Ta3MoN2 [P3m1], +1.5% biaxial strain in the (0001) plane
functional: rMS-RPBEl
volume: 13.3 Å³/atom

Ba$_4$AsCl$_5$ [Immm, orthorhombic]
functional: SOGGA
volume: 34.7 Å³/atom

Mg$_3$ZnGe$_8$O$_{20}$ [Pm, monoclinic]
functional: MACE-MPA-0 (machine-learned potential)
volume: 10.4 Å³/atom

C6H4BrNO3 [P21/c]
functional: rVV10
volume: 11.7 Å³/atom
observed: volume = 12.58 Å³/atom (293 K, diffraction)

Cu$_6$Sn [R$\bar{3}$m, rhombohedral]
functional: PET-MAD-S 1.6 (machine-learned potential)
volume: 13.0 Å³/atom

FeAgO$_4$ [I$\bar{4}$, tetragonal]
functional: MACE-MPA-0 (machine-learned potential)
volume: 16.0 Å³/atom

Ni$_3$Cd$_4$ [R$\bar{3}$m, rhombohedral]
functional: MACE-MPA-0 (machine-learned potential)
volume: 18.9 Å³/atom

Ta$_3$Nb$_4$C$_2$N$_5$ [R3m, rhombohedral], at 8 GPa
functional: DFT (r2SCAN)
volume: 10.7 Å³/atom